Computed values

Hf5 Si3 [P6_3/mcm]
functional: vdW-DF3-opt1
N(E) within ~0.4 eV of EF: 0.495 states/eV per atom

Al2 Co1 Rh1 [Fm-3m], substitutional Fe impurity at the Co site, 1 in 8
functional: AM05
N(E) within ~0.4 eV of EF: 0.353 states/eV per atom

Co1 Rh2 W1 [Amm2], substitutional Cu impurity at the Co site, 1 in 8
functional: DFT (PBEsol)
N(E) within ~0.4 eV of EF: 0.722 states/eV per atom
electron spin polarization in an energy window around EF: -3.99 %
net magnetic moment of the simulation cell (spin only): 3.841 Bohr magnetons
maximum spin magnetic moment on a single atom: 0.679 Bohr magnetons

Ag3 Pd3 Pt2 [Amm2]
functional: DFT (r2SCAN)
N(E) within ~0.4 eV of EF: 0.758 states/eV per atom
excess enthalpy over a mechanical mixture of Amm2 Pt5Ag3 and Amm2 Pd5Ag3: -16.62 meV atom⁻¹

As1 Ge2 Pd6 [P31m]
functional: WC
N(E) within ~0.4 eV of EF: 0.263 states/eV per atom

Ag1 Al4 Pt3 Sr2 [P-4m2]
functional: hybrid DFT (HSE06)
N(E) within ~0.4 eV of EF: 0.441 states/eV per atom

PtNb2Se6 [C2/m], neutral O interstitial, 27-atom cell
functional: rMS-RPBEl
N(E) within ~0.4 eV of EF: 0.217 states/eV per atom

Ir6 Ti5 Zn1 [C2/m]
functional: hybrid DFT (HSE06)
N(E) within ~0.4 eV of EF: 0.419 states/eV per atom

Nb4Sn3 [I4/mmm], Ga substituting for Sn (14-fold site), 1 in 15
functional: vdW-DF3-opt2
N(E) within ~0.4 eV of EF: 0.588 states/eV per atom

Ir3 Te8 [R-3]
functional: optB88-vdW
N(E) within ~0.4 eV of EF: 0.323 states/eV per atom

B1 W3 [Cmcm]
functional: revTPSS
N(E) within ~0.4 eV of EF: 0.524 states/eV per atom

Au1 Fe1 Ga2 Rh4 [P4/mmm]
functional: WC
N(E) within ~0.4 eV of EF: 0.781 states/eV per atom
electron spin polarization in an energy window around EF: 4.91 %
maximum spin magnetic moment on a single atom: 3.075 Bohr magnetons

Pd1 Sr1 [C2/m]
functional: DFT (PBEsol)
N(E) within ~0.4 eV of EF: 0.661 states/eV per atom

Mo1 Nb6 Ta1 [Cmcm]
functional: SG4
N(E) within ~0.4 eV of EF: 1.229 states/eV per atom
excess enthalpy over a mechanical mixture of I4/mmm Nb3Mo and I4/mmm Nb3Ta: 1.813 meV atom⁻¹

half-Heusler MnPtSn [F-43m]
functional: WC
N(E) within ~0.4 eV of EF: 0.622 states/eV per atom
electron spin polarization in an energy window around EF: -17.61 %
maximum spin magnetic moment on a single atom: 3.760 Bohr magnetons
expt.: ordered moment = 3.52 μB (cubic half-Heusler, for Mn, 2 K, powder neutron diffraction)

CrB-type NbB [Cmcm], substitutional Al impurity at the B site, 1 in 14
functional: DFT (PBEsol)
N(E) within ~0.4 eV of EF: 0.251 states/eV per atom

Co1 Ir2 Ni1 [I4/mmm], substitutional Zn impurity at the Co site, 20% Zn
functional: PBEsol+SOC
N(E) within ~0.4 eV of EF: 1.416 states/eV per atom
maximum spin magnetic moment on a single atom: 0.525 Bohr magnetons
maximum absolute local orbital moment: 0.044 Bohr magnetons

NbCo2Cu [Fm-3m]
functional: AM05
N(E) within ~0.4 eV of EF: 0.622 states/eV per atom

Au1 Pt4 Zn3 [Fmm2]
functional: SG4
N(E) within ~0.4 eV of EF: 0.408 states/eV per atom
excess enthalpy over a mechanical mixture of Pmmn PtZn and Pmmn PtAu: -3.483 meV atom⁻¹

ordered ZrCuGe0.5Si0.5P [P-4m2], substitutional Ta impurity at the Zr site, 1 in 8
functional: DFT (r2SCAN)
N(E) within ~0.4 eV of EF: 0.214 states/eV per atom

Ca2Mn3NiAs4 [P-4m2]
functional: N12
remark: doubtful
N(E) within ~0.4 eV of EF: 0.916 states/eV per atom

Ba5 Ga1 [P4/mmm], substitutional Sr impurity at the Ba site (site 2 of 3), 1 in 20
functional: DFT (PBEsol)
N(E) within ~0.4 eV of EF: 1.371 states/eV per atom

Sr4YSe5 [I4/m], S substituting for Se (next to 4 Sr and 2 Y), 1 in 15
functional: DFT (r2SCAN)
N(E) within ~0.4 eV of EF: 0.264 states/eV per atom

Ag1 Au8 In2 [Immm]
functional: WC
N(E) within ~0.4 eV of EF: 0.323 states/eV per atom

Y4Bi3 [I-43d], Sn substituting for Bi, 1 in 12
functional: optB88-vdW
N(E) within ~0.4 eV of EF: 0.922 states/eV per atom

C1 Ge3 Si4 [P-4m2], substitutional P impurity at the Ge site (site 1 of 2), 1 in 12
functional: BEEF-vdW
N(E) within ~0.4 eV of EF: 0.141 states/eV per atom

Al3 Ba1 Mg9 [P-1], neutral native Mg interstitial, 26-atom cell
functional: DFT (r2SCAN)
N(E) within ~0.4 eV of EF: 0.357 states/eV per atom

C1 N4 Nb2 Ti3 [I4mm]
functional: hybrid DFT (HSE06)
N(E) within ~0.4 eV of EF: 0.310 states/eV per atom

Ag2 Al1 Pd3 [C2/m], substitutional Cd impurity at the Al site, 1 in 6
functional: DFT (r2SCAN)
N(E) within ~0.4 eV of EF: 0.247 states/eV per atom

Rh, Ni substitutional, 1 in 27
functional: DFT (r2SCAN)
N(E) within ~0.4 eV of EF: 1.412 states/eV per atom

Ag1 Pd9 Sn2 [P4/mmm], substitutional Co impurity at the Pd site (site 2 of 4), 1 in 18
functional: HISS
N(E) within ~0.4 eV of EF: 0.358 states/eV per atom
electron spin polarization in an energy window around EF: -0.17 %
net magnetic moment of the simulation cell (spin only): 2.031 Bohr magnetons
maximum spin magnetic moment on a single atom: 1.986 Bohr magnetons

Co1 Cu4 Ni3 [P4mm]
functional: DFT (PBEsol)
N(E) within ~0.4 eV of EF: 0.881 states/eV per atom
electron spin polarization in an energy window around EF: -54.64 %
maximum spin magnetic moment on a single atom: 1.657 Bohr magnetons